First-principles data

AM05 run on FeSi2Ti2 (space group No. 12) finished: computed energy band gap = 0.0 eV
GGA-PBEsol run on CdHgMgTe3 (space group No. 107), at 1 GPa finished: electronic density of states near the Fermi level (within about 0.2 eV) = 0.344 states/eV per atom
HSE06 hybrid DFT run on CrNi4Te6Zr (space group No. 6) (remark: doubtful) finished: computed energy band gap = 0.0 eV
GGA-PBEsol run on MnAlO3 (space group R-3) (remark: not the ground state) finished: electronic density of states near the Fermi level (within about 0.2 eV) = 0.585 states/eV per atom, spin polarization near EF = 99.89 %, highest spin moment of any atom = 3.608 Bohr magnetons
B1WC run on F2TeTh (space group No. 59) finished: computed energy band gap = 2.2 eV
PET-OMAD-S (machine-learned potential) run on Cd2Ga2Sn3 (space group C2/c), P-1 order with 75% unlike pairs (remark: doubtful) finished: energy measured from that of the P-1 ordering with an unlike-pair fraction of 50% = -3.725 meV atom⁻¹
r²SCAN+rVV10 run on CeP4Rh4Y3 (space group No. 5), (001) in-plane biaxial strain of -1% finished: computed energy band gap = 0.0 eV
CHGNet 0.3.0+D3(BJ) (machine-learned potential) run on Bi3NbO7 (space group No. 20), (010) in-plane biaxial strain of +2.4% finished: E_strain = 7.103 meV atom⁻¹, mean in-plane stress σ∥ (positive = tensile) = 3.202 GPa
HSE06 hybrid DFT run on B2CrGaO6 (space group No. 148), uniaxial strain ∥ [0001]: +0.75% finished: net magnetic moment μ = 0.3 μ_B/atom
PBEsol+SOC run on Fe3Ga (space group Pm-3n) finished: net magnetic moment μ = 1.7 μ_B/atom
r2SCAN meta-GGA run on Ga6NP5 (space group No. 156), (0001) in-plane biaxial strain of +0.5% finished: cell volume per atom = 19 Å³/atom
r2SCAN meta-GGA run on GeN4O2SnTi8 (space group No. 44), under biaxial strain of -3.6% in the (001) plane, other dimensions fixed (remark: doubtful) finished: E_strain = 49.57 meV atom⁻¹
r²SCAN+SOC run on Al2Mo4NbPt (space group No. 6) finished: cell volume per atom = 16 Å³/atom
r2SCAN meta-GGA run on Sc2RuFeO6 (space group P4/mmm) finished: electronic density of states near the Fermi level (within about 0.2 eV) = 0.354 states/eV per atom, spin polarization near EF = -55.19 %, highest spin moment of any atom = 3.862 Bohr magnetons
rev-vdW-DF2 run on rhombohedral S (space group No. 148), at 1.5 GPa finished: cell volume per atom = 21 Å³/atom [experiment: S (R-3) at ambient pressure: volume = 24.10 Å³/atom (diffraction)]
r2SCAN meta-GGA run on Sr2LaRuO6 (space group P-1), on the lattice of Ba2LaRuO6 finished: average nearest-neighbor distance = 2.152 Å, average of the 12 shortest interatomic distances from the Sr site = 3.055 Å